Simulation summary

crystal; space group; system; measured; functional; remark; result
Cs2ScInTe4; C2; -; -; PBEsol; -; static dielectric constant κ 9
tetragonal Br4 Cu2 Zn1; No. 121; -; -; PBEsol; -; Debye temperature from elastic constants 172.1 K
monoclinic ScGe (scandium monogermanide); No. 11; -; -; AM05; -; atomic volume 19 Å³ per atom
rhombohedral Cl6 Cu2 Ge1; No. 148; -; -; TM; doubtful; orientationally averaged effective hole mass (harmonic average) 4.272 m₀
ZrMo2O8; C2/m; -; -; HSE06+D3(BJ); -; theoretical band gap 4.7 eV
tetragonal As2 B3 In1 Sb2; No. 115; -; -; PET-MAD-S 1.6 (machine-learned potential); -; "G_VRH 61.27 GPa; modulus of elasticity (Hill average) 149.8 GPa; stiffness matrix element C11 176.2 GPa; stiffness matrix element C12 27.21 GPa; stiffness matrix element C13 59.13 GPa; stiffness matrix element C33 169.6 GPa"
cubic Co1 Mn2 Sn1; No. 216; -2.4% uniaxial strain along [111]; unstrained Co1 Mn2 Sn1 (F-43m): saturation moment per atom = 0.745 μB (polycrystal, 5 K, SQUID); r²SCAN; -; net magnetic moment μ 2.2 Bohr magnetons per atom
trigonal Mg2 S3 Te1 Zn2; No. 156; -; -; PBEsol; -; wavenumber of the lowest-lying optical phonon at the Brillouin zone centre (negative if imaginary) 35.19 cm⁻¹